Calculated properties

zinc-blende AlAs (+3% axial strain in the [110] direction) was studied in LAK, where its volume equals 23.9 Å³/atom. Experiment gives unstrained AlAs (F-43m) a volume of 22.67 Å³/atom (diffraction). Within GFN1-xTB (tight binding), WMoS4 in P-6m2 (remark: doubtful: it relaxed to a cell whose proportions differ from the given one's by over 8%) is found to have a volume of 17.3 Å³/atom.